Computed values

According to HSE06, of the electrons alone, at long wavelengths, Sr<sub>6</sub>Nb<sub>2</sub>O<sub>11</sub> (#1) has an optical anisotropy Δn of 0.020 and an index of refraction of 1.888. According to HSEsol, of the electrons alone, at long wavelengths, InAl<sub>3</sub>As<sub>4</sub> (#215) has an optical anisotropy Δn of 0.000 and an index of refraction of 2.973. According to r²SCAN0, of the electrons alone, at long wavelengths, BaAl<sub>2</sub>O(BO<sub>3</sub>)<sub>2</sub> (#155) has an optical anisotropy Δn of 0.070 and an index of refraction of 1.515. At the HSE06, on the structure from r²SCAN+U, of the electrons alone, at long wavelengths level, MgVO<sub>3</sub> (#63) shows an optical anisotropy Δn of 0.147 and an index of refraction of 1.729. According to r²SCAN, of the electrons alone, at long wavelengths, CsK<sub>2</sub>Sc(PO<sub>4</sub>)<sub>2</sub> (#164) has an optical anisotropy Δn of 0.037 and an index of refraction of 1.687. According to r²SCAN, of the electrons alone, at long wavelengths, Ga<sub>3</sub>VO<sub>7</sub> (#160) has an optical anisotropy Δn of 0.002 and an index of refraction of 1.970. At the r²SCANh, of the electrons alone, at long wavelengths level, PbTi<sub>2</sub>O<sub>6</sub> (#12) shows an optical anisotropy Δn of 0.163 and an index of refraction of 2.416. At the HSE06, on the structure from r²SCAN+U, of the electrons alone, at long wavelengths level, Zn<sub>3</sub>ScMo<sub>2</sub>O<sub>8</sub> (#2) shows an optical anisotropy Δn of 0.325 and an index of refraction of 2.191. According to r²SCAN, of the electrons alone, at long wavelengths, Li11TiBi5 (Cm) has an optical anisotropy Δn of 0.261 and an index of refraction of 3.446. According to r²SCANh, of the electrons alone, at long wavelengths, Ga2Ti2O7 (P21/c) has an optical anisotropy Δn of 0.094 and an index of refraction of 1.936. According to HSE06, on the structure from r²SCAN+U, of the electrons alone, at long wavelengths, ZrVO<sub>4</sub> (#13) has an optical anisotropy Δn of 0.160 and an index of refraction of 2.352. At the r²SCANh, of the electrons alone, at long wavelengths level, RbLuZnSe<sub>3</sub> (#63) shows an optical anisotropy Δn of 0.324 and an index of refraction of 2.191. According to r²SCAN, of the electrons alone, at long wavelengths, AlGeTe3 (R-3) has an optical anisotropy Δn of 1.014 and an index of refraction of 3.249. According to r²SCANh, of the electrons alone, at long wavelengths, Ca2ScNbO6 (P21/c) has an optical anisotropy Δn of 0.018 and an index of refraction of 2.070. According to HSE06, of the electrons alone, at long wavelengths, Sr<sub>3</sub>Ga<sub>3</sub>Ge<sub>2</sub>TaO<sub>14</sub> (#150) has an optical anisotropy Δn of 0.054 and an index of refraction of 1.793. At the r²SCANh, of the electrons alone, at long wavelengths level, BaTi<sub>3</sub>Nb<sub>4</sub>O<sub>17</sub> (#63) shows an optical anisotropy Δn of 0.042 and an index of refraction of 2.251. At the r²SCANh, of the electrons alone, at long wavelengths level, CdAl4P4Se (Cm) shows an optical anisotropy Δn of 0.067 and an index of refraction of 2.638. At the HSE06, of the electrons alone, at long wavelengths level, InSiS3 (P-31m) shows an optical anisotropy Δn of 0.670 and an index of refraction of 2.215. According to r²SCAN0, of the electrons alone, at long wavelengths, Ca<sub>3</sub>MgO<sub>4</sub> (#65) has an optical anisotropy Δn of 0.003 and an index of refraction of 1.787. At the r²SCAN, of the electrons alone, at long wavelengths level, CsAgO (#139) shows an optical anisotropy Δn of 0.186 and an index of refraction of 1.915. At the r²SCAN, of the electrons alone, at long wavelengths level, ScSbS<sub>3</sub> (#11) shows an optical anisotropy Δn of 0.728 and an index of refraction of 2.856. At the r²SCANh, of the electrons alone, at long wavelengths level, Ba<sub>3</sub>Sc<sub>2</sub>WO<sub>9</sub> (#164) shows an optical anisotropy Δn of 0.014 and an index of refraction of 2.084. At the HSE06, of the electrons alone, at long wavelengths level, wadeite-type K<sub>2</sub>HfSi<sub>3</sub>O<sub>9</sub> shows an optical anisotropy Δn of 0.032 and an index of refraction of 1.607. Experimentally, YF3 (Pnma) has a refractive index of 1.46 (at 2500 nm). At the r²SCAN0, of the electrons alone, at long wavelengths level, YF<sub>3</sub> (#165) shows an optical anisotropy Δn of 0.009 and an index of refraction of 1.575. According to r²SCANh, of the electrons alone, at long wavelengths, KLaO2 (R-3m) has an optical anisotropy Δn of 0.176 and an index of refraction of 1.828. According to HSEsol, of the electrons alone, at long wavelengths, Al2SbAs (I-42d) has an optical anisotropy Δn of 0.001 and an index of refraction of 3.046. In experiments on Bi2Ga4O9 (Pbam), the refractive index is 2.172 (at 580 nm, greatest principal value, prism method). At the r²SCANh, of the electrons alone, at long wavelengths level, Bi<sub>2</sub>Ga<sub>4</sub>O<sub>9</sub> (#55) shows an optical anisotropy Δn of 0.057 and an index of refraction of 2.022. At the r²SCANh, of the electrons alone, at long wavelengths level, Na<sub>2</sub>Ti<sub>3</sub>O<sub>7</sub> (#11) shows an optical anisotropy Δn of 0.237 and an index of refraction of 1.980. According to r²SCAN, of the electrons alone, at long wavelengths, Bi<sub>4</sub>Te<sub>5</sub>S (#166) has an optical anisotropy Δn of 1.007 and an index of refraction of 4.544. At the HSE06, on the structure from r²SCAN+rVV10, of the electrons alone, at long wavelengths level, K<sub>2</sub>TlGdI<sub>6</sub> (#5) shows an optical anisotropy Δn of 0.065 and an index of refraction of 1.854. At the r²SCANh, of the electrons alone, at long wavelengths level, monoclinic AlNbO<sub>4</sub> shows an optical anisotropy Δn of 0.104 and an index of refraction of 1.936. According to r²SCANh, of the electrons alone, at long wavelengths, RaSr<sub>3</sub>Zr<sub>4</sub>O<sub>12</sub> (#107) has an optical anisotropy Δn of 0.008 and an index of refraction of 2.027.